Calculated properties

At the DSH level, C7H6Bi2 (P21, monoclinic) shows a theoretical E_gap of 2.4 eV.

At the r2SCAN meta-GGA level, Zn3V2O8 (zinc orthovanadate) (R-3m, rhombohedral) ((0001) biaxial strain, ε = +2%) shows a volume of 11 Å³/atom.

According to DFT (PBEsol), Pb2Mg3SnS6 (P3m1, trigonal) has a crystallographic density D_x of 5.216 g/cc, a nearest-neighbor distance averaged over all atoms of 2.740 Å, a cell length a of 3.878 Å and an average Mg-site bond length (6 nearest neighbors) of 2.656 Å.

According to HSE06 hybrid DFT, KHBr2 (I4/mcm, tetragonal) has a volume of 29 Å³/atom.

At the WC level, Li2TcF6 (P-3m1, trigonal) (remark: doubtful: the average over energy may be far from the value at the Fermi level itself, and can even change the other way) shows a N(E) within ~0.2 eV of E_F of 1.791 states/eV per atom.

According to DFT (PBEsol), K2GeBr6 (I4/m, tetragonal) (using the K2GeCl6 cell parameters) has an elastic constant C33 of 55.75 GPa, an elastic constant C44 of 9.74 GPa and a Poisson's ratio (Voigt–Reuss–Hill average) of 0.394.

According to HSE03, Ni4Cu5Sn3 (P3m1, trigonal) has a N(E) within ~0.4 eV of E_F of 0.338 states/eV per atom.

According to r2SCAN meta-GGA, ZrCo6Ge6 (P6/mmm) has a N(E) within ~0.4 eV of E_F of 0.590 states/eV per atom.

At the DFT (PBEsol) level, Zr3Se5Te (R3, rhombohedral) ((0001) biaxial strain, ε = -1.5%) shows a theoretical E_gap of 0.0 eV.

At the r²SCAN+rVV10 level, Si2H2Cl4 (P21/c) shows an E_form of -0.9 eV/atom.

According to DFT (PBEsol), CsScS2 (P63/mmc, hexagonal) (using the CsTmS2 cell parameters) has a Hill-averaged shear modulus G_H of 23.18 GPa, a Young's modulus (Voigt–Reuss–Hill average) of 56.17 GPa, an elastic constant C11 of 62.98 GPa, an elastic constant C12 of 16.87 GPa and an elastic constant C13 of 14.31 GPa.

At the HSE06 hybrid DFT level, La3Y2AlO9 (P3m1, trigonal) shows an E_form of -3.3 eV/atom.

According to DFT (PBEsol), HgSe2 (Fm-3m, cubic) has a theoretical E_gap of 0.0 eV.

At the LDA (VWN) level, C15 PuNi2 (Fd-3m) shows a N(E) within ~0.2 eV of E_F of 2.325 states/eV per atom, a spin polarization near E_F of 82.10 % and a largest single-site spin moment (m_max) of 4.606 μB.

At the PET-MAD-S 1.6 (machine-learned potential) level, PbTe (lead(II) telluride) (P63/mmc, hexagonal) shows an elastic constant C44 of 33.24 GPa, a Poisson's ratio (Voigt–Reuss–Hill average) of 0.281, a polycrystalline longitudinal elastic wave velocity v_l of 2.888 km/s, a polycrystalline shear wave velocity of 1.594 km/s and a Debye characteristic temperature from elastic data of 161.0 K. When PbTe (Fm-3m) is measured, the Poisson's ratio is 0.28 (300 K, ultrasonic pulse-echo) and the transverse speed of sound is 1.61 km/s (300 K, ultrasonic pulse-echo). When PbTe (NaCl type, Fm-3m) is measured, the longitudinal speed of sound is 2900 m/s, or 2.9 km/s. When PbTe (rock salt, Fm-3m) is measured, the Debye temperature is 176.7 K (0 K, from elastic constants, ultrasonic wave velocity).

According to mBEEF, Zr2NiGa3 (R-3m) (on the lattice of Zr2AuGa3) has a N(E) within ~0.2 eV of E_F of 0.883 states/eV per atom.

According to r2SCAN meta-GGA, BaEuCu2Se2F2 (P4mm, tetragonal) ((001) biaxial strain, ε = -1%) has a largest single-site spin moment (m_max) of 6.563 μB.

According to DFT (PBEsol), K2FeSe2 (Ibam, orthorhombic) has a net magnetization of 0.8 μ_B/atom.

At the HSE06 hybrid DFT level, Mg5ZnSSe5 (R3, rhombohedral) shows a conduction-band effective mass of 0.20 m₀.

According to DFT (PBEsol), PbBi2HfO6 (R3, rhombohedral) (using the CaBi2HfO6 cell parameters) has a bulk modulus of 97 GPa.

According to DFT (PBEsol), khatyrkite (Al2Cu) has a N(E) within ~0.2 eV of E_F of 0.343 states/eV per atom, a Hill-averaged shear modulus G_H of 43.43 GPa, a Young's modulus (Voigt–Reuss–Hill average) of 115.0 GPa, an elastic constant C11 of 182.5 GPa, an elastic constant C12 of 77.27 GPa and an elastic constant C13 of 66.06 GPa. As measured, it has a shear modulus of 41.4 GPa (4.2 K, ultrasonic pulse-echo) and a Young's modulus of 109.9 GPa (theta phase, 4.2 K, pulse-echo-overlap ultrasound).

At the DFT (PBEsol) level, MgTi3Ru4 (R-3m, rhombohedral) ((0001) biaxial strain, ε = +2%) shows a theoretical E_gap of 0.0 eV.

According to DFT (PBEsol), La4Si2O (I4/mmm, tetragonal) has an E_form of -1.2 eV/atom.

At the PET-MAD-S 1.6 (machine-learned potential) level, IrCu6 (R-3m) (-0.5% uniaxial strain along [0001]) shows a volume of 12 Å³/atom.

According to PET-MAD-S 1.6 (machine-learned potential), UCdO4 (Cmmm, orthorhombic) (uniaxial [001] strain of +2.4%, laterally clamped) has a strain energy per atom of 8.499 meV atom⁻¹ and a uniaxial stress (tension positive) of 7.644 GPa.

At the TASK level, Ag7Cu3 (C2/m, monoclinic) shows a N(E) within ~0.2 eV of E_F of 0.242 states/eV per atom.

At the optPBE-vdW level, BiSb3Se3 (R-3m, rhombohedral) shows an E_form of -0.2 eV/atom.

At the DFT (PBEsol) level, PbTiTeO6 (P-6c2, hexagonal) shows a volume of 14 Å³/atom.

At the r2SCAN meta-GGA level, TiSn3S6Se2 (C2, monoclinic) (P = 1.5 GPa) shows a cell length a of 12.49 Å, a lattice constant b of 7.315 Å, a unit-cell parameter c of 7.306 Å, a crystallographic density D_x of 4.538 g/cc, a nearest-neighbor distance averaged over all atoms of 2.510 Å and a shortest bond length from S to its first coordination sphere of 2.387 Å.

According to r²SCAN+rVV10, Mn6AlGe (P-6m2, hexagonal) (remark: not the ground state) has a N(E) within ~0.2 eV of E_F of 0.670 states/eV per atom, a spin polarization near E_F of -35.17 % and a largest single-site spin moment (m_max) of 3.482 μB.

At the HSE06 hybrid DFT level, Rb2SBr4 (I4/mmm, tetragonal) ([100]–[001] shear strain: +4.5%) shows a theoretical smallest valence-to-conduction band gap at the same k-point of 3.182 eV, a strain energy per atom of 1.246 meV atom⁻¹ and a shear stress of 0.225 GPa.

At the HSE06 hybrid DFT level, a 2D sheet of ScAlCl6 (both in-plane lattice constants changed by +3%) shows a theoretical smallest valence-to-conduction band gap at the same k-point of 5.301 eV.